Calculated properties

compound, symmetry, case, method, remark, result, experiment
SrPdSn3, I4mm, -, r²SCAN, -, theoretical density 6.94 g/cm³; energy relative to competing phases -18 meV/atom; cohesive energy of the solid 3.73 eV per atom; density of states at the Fermi level 0.36 per eV per atom, -
ScBN2, I-42d, -, r²SCAN, -, theoretical density 4.05 g/cm³; cohesive energy of the solid 6.23 eV per atom, -
yttrium oxide bromide (YOBr), P4/nmm, -, r2SCAN+D4, -, magnetization M 0.00 μB/atom, -
YAgSn2Se4, Cmmm, -, r2SCAN+rVV10, -, ΔEf -0.91 eV per atom, -
Fr4SnBi2Te, Cm, -, r2SCAN+rVV10, -, ΔEf -0.51 eV per atom, -
Ba2BiSbO6, R-3, -, GGA-PBE, -, V/N 16.2 Å³/atom, volume 15.66 Å³/atom (diffraction)
Ba2LuBeO3(BO3), R3m, -, r²SCAN, -, V/N 13.8 Å³/atom, -
Nb2CS2, P-3m1, -, GGA-PBE, -, ΔEf -0.91 eV per atom, -
Na6MgS4, P63mc, compare: mixture, DFT-LDA, -, V0 (LDA) 20.88 Å³/atom; LDA-calculated formation enthalpy ΔHf at 0 K -1.199 eV per atom, -
Lu2CuAlO5, P-6m2, -, r²SCAN, -, magnetization M 0.00 μB/atom, -
Na7Ni12Te6O36, P2, -, r2SCAN+U, -, theoretical density 4.71 g/cm³; energy relative to competing phases 28 meV/atom; density of states at the Fermi level 0.13 per eV per atom, -
CsPbH3, Pm-3m, -, HSE, -, calculated direct band gap 0.44 eV, -
CsLu2Cu3Se5, Cmcm, -, r²SCAN, -, magnetization M 0.00 μB/atom, -
naumannite (silver(I) selenide), -, -, GGA-PBE, -, ΔEf -0.07 eV per atom, formation enthalpy -0.131 eV/atom (298 K)
W3OsC3, P3m1, -, r2SCAN+rVV10, -, theoretical density 16.88 g/cm³; energy relative to competing phases 84 meV/atom; cohesive energy of the solid 8.22 eV per atom; density of states at the Fermi level 0.18 per eV per atom, -
LiAg2VS4, P-42m, -, r²SCAN, -, ΔEf -0.68 eV per atom, -
B3AsO6, Pnn2, -, r²SCAN, -, V/N 11.6 Å³/atom, -
NaAg3Se2, C2/m, -, HSE, -, calculated direct band gap 0.63 eV, -
silver metaborate (AgBO2), I-42d, -, r²SCAN, -, theoretical density 6.78 g/cm³; cohesive energy of the solid 5.24 eV per atom, -
HfO2, Pbcn, -, GGA-PBE, -, V/N 12.6 Å³/atom, HfO2 (P21/c): volume 11.53 Å³/atom (diffraction)
octaiodotrisilane (Si3I8), C2, -, rev-vdW-DF2, -, ΔEf -0.14 eV per atom, -
Ca2FeTiO6, P21/c, -, r2SCAN+U, -, largest atom-resolved magnetic moment 3.45 μB; saturation magnetic polarisation Js 0.00 T; magnitude of the spin polarisation of the Fermi-level density of states 0.0 %; FM stabilisation energy against the most favourable competing order -7 meV per magnetic atom, -
Cs2LiAgF6, P-3m1, -, r²SCAN, the magnetic order is undecided, magnetization M 0.20 μB/atom, -
CsPbO(CO3), P-6, -, r²SCAN, -, calculated band-gap energy 0.00 eV, -
Heusler Co2TaGa, -, -, r²SCAN, -, largest atom-resolved magnetic moment 1.16 μB; saturation magnetic polarisation Js 0.45 T; magnitude of the spin polarisation of the Fermi-level density of states 100 %; FM stabilisation energy against the most favourable competing order 130 meV per magnetic atom, -
Na(ClO4)He4, P-42m, -, PBE0, -, calculated band-gap energy 8.56 eV, -
PdBe2, Fddd, -, r²SCAN, -, theoretical density 6.69 g/cm³; cohesive energy of the solid 4.31 eV per atom; density of states at the Fermi level 0.206 per eV per atom, -
Ra2AcNbO6, I4/m, -, HSE, -, V/N 17.2 Å³/atom, -
Zn2B2O5, P-1, -, HSE, -, calculated direct band gap 5.79 eV, -
Sc6ZnAlN2, Fm-3m, -, r²SCAN, -, magnetization M 0.00 μB/atom, -
MgSe2, Pnnm, -, derived from G0W0 from HSE06, -, ΔEg (G₀W₀ − HSE06) 0.76 eV, -
delafossite-type CuNbN2, -, -, HSE, -, calculated direct band gap 1.46 eV, -